{"compound": "double perovskite Ba₂YTaO₆", "space_group": "Fm3̄m", "system": "-1% uniaxial strain parallel to [110]", "method": "PET-OMat-S (machine-learned potential)", "cell volume per atom [Å^3/atom]": 15.4}
{"compound": "SiGe", "space_group": "C2/m", "method": "Tersoff (force field)", "cell volume per atom [Å^3/atom]": 21.3}
{"compound": "laffittite (AgHgAsS₃)", "system": "(010) biaxial strain, ε = +1.6%", "method": "DFT-PBE", "cell volume per atom [Å^3/atom]": 24.1, "expt.": "unstrained AgHgAsS3 (Cc): volume 21.86 Å³/atom (diffraction)"}
{"compound": "Cu₂SiO₃", "space_group": "Cmc2₁", "method": "SevenNet-l3i5 (machine-learned potential)", "cell volume per atom [Å^3/atom]": 12.6}
{"compound": "TaNbBi2", "space_group": "Imm2", "method": "DFT-PBEsol", "cell volume per atom [Å^3/atom]": 22.4}
{"compound": "Fe₃Ni₂", "space_group": "P4/mmm", "method": "vdW-DF-cx", "cell volume per atom [Å^3/atom]": 10.8}
{"compound": "InGaN₂", "space_group": "P3m1", "method": "GFN1-xTB (tight binding)", "cell volume per atom [Å^3/atom]": 15.0}
{"compound": "CoNiSi₄", "space_group": "R3̄m", "method": "PET-OMat-S (machine-learned potential)", "cell volume per atom [Å^3/atom]": 13.0}
{"compound": "Cu2AgSn2", "space_group": "P3m1", "method": "SevenNet-l3i5 (machine-learned potential)", "cell volume per atom [Å^3/atom]": 19.1}
{"compound": "NbN", "space_group": "I4₁md", "method": "DFT-r2SCAN", "cell volume per atom [Å^3/atom]": 10.9, "expt.": "NbN (Fm-3m): volume 10.52 Å³/atom (diffraction)"}
{"compound": "NaLiS₂", "space_group": "P3m1", "method": "WC", "cell volume per atom [Å^3/atom]": 19.3}
{"compound": "WHf4C5", "space_group": "R-3m", "method": "SevenNet-0 (machine-learned potential)", "cell volume per atom [Å^3/atom]": 12.1}
{"compound": "Sn₃C₂Ge", "space_group": "Imm2", "method": "PET-OMat-S (machine-learned potential)", "cell volume per atom [Å^3/atom]": 20.1}
{"compound": "ReCoGe2", "space_group": "P21", "method": "PET-OMat-S (machine-learned potential)", "cell volume per atom [Å^3/atom]": 14.1}
{"compound": "In₄Se₃S", "space_group": "P3m1", "system": "(0001) biaxial strain, ε = +1.5%", "method": "PET-MAD-S 1.6+D3(BJ) (machine-learned potential)", "cell volume per atom [Å^3/atom]": 29.2}
{"compound": "Sr₂CoMnO₅", "space_group": "P4/mmm", "system": "+1.2% uniaxial strain parallel to [001]", "method": "DFT-PBE", "cell volume per atom [Å^3/atom]": 12.7}